DFT results

compound & symmetry & case & measured & functional & remark & result \\
\hline
Co$_4$GeSi$_3$ & R3 & +1.5% uniaxial strain along [0001] & - & MACE-MPA-0 (machine-learned potential) & - & volume per atom 11 Å3/atom \\
CdZn4O5 & R3m & - & - & r²SCAN & - & calculated smallest direct gap 0.515 eV \\
zinc-blende SiGe & - & at 1 GPa & Si0.5Ge0.5 (diamond-type random alloy, Fd-3m): highest zone-centre phonon = 490 cm⁻¹ (film, 300 K, Raman scattering) & LDA & without LO-TO splitting & highest Γ-point phonon frequency 417 cm⁻¹ \\
Ti3SeS2 & P-6m2 & -1% uniaxial strain along [0001] & - & GGA-PBE & doubtful & density of electronic states g(E) within roughly 0.2 eV on either side of the Fermi level 0.234 states/eV per atom \\
B2CS & R3m & at 4.5 GPa & - & HSE06@PBE & - & calculated smallest direct gap 4.077 eV \\
Cu3SbS4 & R3m & at 1.5 GPa & - & GGA-PBE & - & density of electronic states g(E) within roughly 0.2 eV on either side of the Fermi level 0.611 states/eV per atom \\
ferroelectric NbLiO$_3$ & R3c & -2% uniaxial strain along [11-20] & - & GGA-PBEsol & - & hole effective mass (harmonic mean over directions) 1.803 m_0; E(ε) − E(0) 2.485 meV per atom; σ (uniaxial, tension positive) -3.500 GPa \\
As2Te3 & C2/m & - & density = 6.25 g/cm³ (monoclinic), a = 14.337, b = 4.015, c = 9.887 Å (powder diffraction, on the paper's own axes) & PBE+D3(BJ) & - & crystallographic density D$_x$ 6.444 g/cc; average nearest-neighbor distance 2.746 angstrom; a-axis length 14.07 angstrom; cell parameter along the b axis 4.035 angstrom; unit-cell edge length c 9.726 angstrom; β angle of the conventional unit cell 96.25 degrees \\